First-principles data

As4 Ga4 In1 N1 (R3m)
functional: DFT-LDA
mean atomic volume: 21 Å³/atom

SnSiGe2 (P-4m2)
functional: r2SCAN meta-GGA
mean atomic volume: 25 Å³/atom

AlN (aluminum nitride) (F-43m), under biaxial strain of +2% in the (001) plane
functional: DFT (PBEsol)
mean atomic volume: 11 Å³/atom
lab value: unstrained AlN (P63mc): volume 10.43 Å³/atom (diffraction)

Al3 N1 P2 (Imm2), external pressure of 5 GPa
functional: HSE06 hybrid DFT
mean atomic volume: 16 Å³/atom

C1 Hf2 Mg1 (R3m)
functional: PET-MAD-S 1.6 (machine-learned potential)
mean atomic volume: 18 Å³/atom

Ga1 Rh7 (Fm-3m), +1.6% axial strain in the [001] direction
functional: PET-MAD-S 1.6 (machine-learned potential)
mean atomic volume: 14 Å³/atom

Mo2O3 (molybdenum(III) oxide) (R-3c), +1% axial strain in the [11-20] direction
functional: HSE12s
mean atomic volume: 10 Å³/atom

Sc2CoAg (P4/mmm)
functional: DFT-LDA
mean atomic volume: 16 Å³/atom

Ga1 Rh1 V6 (Pm-3)
functional: HISS
mean atomic volume: 13 Å³/atom

Ba1 Li2 Te2 (I4/mmm)
functional: SCAN+rVV10
mean atomic volume: 28 Å³/atom

Ag2 C1 V2 (R-3m)
functional: HSE06 hybrid DFT
mean atomic volume: 14 Å³/atom

V2CGe (C2/m)
functional: DFT (PBEsol)
mean atomic volume: 12 Å³/atom

RbTlSb2S4 (C2)
functional: SG4
mean atomic volume: 30 Å³/atom

YVO4 (yttrium orthovanadate) (P4/nbm)
functional: TM
mean atomic volume: 12 Å³/atom
lab value: YVO4 (I41/amd): volume 13.28 Å³/atom (diffraction)

PtAlGe (F-43m)
functional: TPSS
mean atomic volume: 18 Å³/atom

Al1 B2 N3 (Imm2)
functional: DFT (PBEsol)
mean atomic volume: 7 Å³/atom